How well do first-principles methods describe CoMo2S4 (C2/m)?

Volume
- measured: 15.82 Å³/atom (diffraction)
- calculated, GFN1-xTB (tight binding): 16.01 Å³/atom
- calculated, PET-OMat-S (machine-learned potential): 15.27 Å³/atom
- calculated, PBE: 15.23 Å³/atom
- calculated, PET-OMAD-S (machine-learned potential): 14.55 Å³/atom
- calculated, PBEsol: 14.56 Å³/atom
- calculated, r²SCAN: 15.81 Å³/atom
- calculated, MACE-MPA-0 (machine-learned potential): 15.3 Å³/atom